DFT results

1. Gd3AlGe (Pm-3m): GGA-PBE calculated density 5.840 g/cc, mean NN distance 2.954 angstrom, cell parameter a 5.457 angstrom, Ge-site bond length averaged over the 6 nearest neighbours 2.728 angstrom
2. CrSSe (P3m1), -4.5% biaxial strain in the (0001) plane, other dimensions held: rev-vdW-DF2 DOS within ~0.2 eV of EF 0.671 states/eV per atom, average Fermi velocity 2.954 10⁵ m/s, spin polarisation near the Fermi level 66.59 %, maximum atom-resolved spin moment 2.200 Bohr magnetons, elastic strain energy 42.30 meV atom⁻¹, mean in-plane stress (negative in compression) -8.507 GPa
3. lithium silver chloride LiAgCl2 (R3m): GGA-PBEsol lowest Γ-point phonon frequency excluding acoustic modes (imaginary reported as negative) 34.89 cm-1, mean high-frequency relative permittivity 3.227, long-wavelength refractive index n∞ averaged over polarisation directions 1.796, optical birefringence (extraordinary minus ordinary) 0.003
4. ordered Ga0.25Al0.75N (P-43m), under biaxial strain of -1% in the (001) plane: GGA-PBEsol (remark: without LO-TO splitting) highest optical phonon frequency at Γ 714 cm-1
5. InBNSb (R3m), +1.5% strain applied along the [11-20] axis: GGA-PBEsol strain averaged over the two transverse directions -0.355 %
6. strontium lead tin oxide Sr6PbSnO2 (P4/mmm): LDA cell parameter a 5.046 angstrom, c-axis length 10.09 angstrom, calculated density 5.715 g/cc, mean NN distance 2.729 angstrom, shortest O–neighbor distance in the first coordination shell 2.517 angstrom, longest O bond length in the first coordination shell 2.526 angstrom
7. MgSn5O6 (Cm): HSE06@PBE theoretical bandgap energy 1.28 eV
8. intermetallic CoRu2 (Fm-3m), in the CoCu2 lattice: r²SCAN net magnetic moment μ 0.66 μB per atom
9. tantalum molybdenum carbide TaMo3C4 (Pm-3m): AM05 (remark: doubtful) DOS within ~0.2 eV of EF 0.551 states/eV per atom, elastic constant C11 754.5 GPa
10. baddeleyite TiO2: SevenNet-0 (machine-learned potential) volume 9.9 Å^3/atom [experimental value: volume 8.68 Å³/atom (diffraction)]
11. ordered Si0.5Ge0.5 (Pmma), under biaxial strain of -3% in the (010) plane: rSCAN elastic strain energy 24.76 meV atom⁻¹, mean in-plane stress (negative in compression) -6.327 GPa
12. double perovskite Ba2NiWO6: MACE-MPA-0 (machine-learned potential) Voigt–Reuss–Hill shear modulus 66.62 GPa, Young's modulus (Voigt–Reuss–Hill average) 169.7 GPa, elastic constant C11 190.2 GPa, elastic constant C12 92.65 GPa, elastic constant C44 82.08 GPa, VRH Poisson's ratio 0.274
13. zincblende ZnS: GGA-PBEsol relative energy E_rel vs. the P63mc (form 1) polymorph -1.49 meV atom⁻¹
14. ordered Si0.5Ge2.5N4 (Pm), under biaxial strain of +1.5% in the (001) plane: r²SCAN longest Si bond length in the first coordination shell 1.799 angstrom, lattice strain Δd/d0 of the (001) planes -1.194 %
15. W7Ta (P-4m2): EAM (force field) (remark: without LO-TO splitting) highest optical phonon frequency at Γ 274 cm-1
16. KAuSeO6 (P312), at 12 GPa: PBEsol+D3 theoretical bandgap energy 1.53 eV
17. ordered Ge0.5Si0.5C (P3m1), under biaxial strain of +3.6% in the (11-20) plane: HSE theoretical smallest direct gap 4.228 eV
18. strontium calcium vanadium oxide SrCaVO4 (I4mm): GGA-PBEsol enthalpy of formation -2.88 eV atom⁻¹
19. TaPO5 (C2/c), -3.6% biaxial strain in the (100) plane: GGA-PBEsol theoretical bandgap energy 3.74 eV
20. niobium titanium vanadium oxide Nb2TiVO8 (Cm): CHGNet 0.3.0 (machine-learned potential) (remark: without LO-TO splitting) highest optical phonon frequency at Γ 672 cm-1
21. 2H-ScCuO2, under biaxial strain of -1.2% in the (10-10) plane: GGA-PBEsol c-axis length 11.15 angstrom, calculated density 4.720 g/cc, mean NN distance 1.869 angstrom, shortest O–neighbor distance in the first coordination shell 1.796 angstrom, longest O bond length in the first coordination shell 1.796 angstrom, lattice strain Δd/d0 of the (10-10) planes 1.016 % [experimental value: unstrained ScCuO2 (P63/mmc): a = 3.215, c = 11.386 Å (290 K, diffraction)]
22. intermetallic AgAu4Pd (P-6m2), pressure: 3 GPa: PET-MAD-S 1.6 (machine-learned potential) volume 17.1 Å^3/atom
23. Ti (Im-3m): LDA DOS within ~0.2 eV of EF 2.125 states/eV per atom, average Fermi velocity 3.128 10⁵ m/s
24. WS2, sheet, +2% biaxial strain in its plane: GGA-PBE (remark: without LO-TO splitting) highest optical phonon frequency at Γ 416 cm-1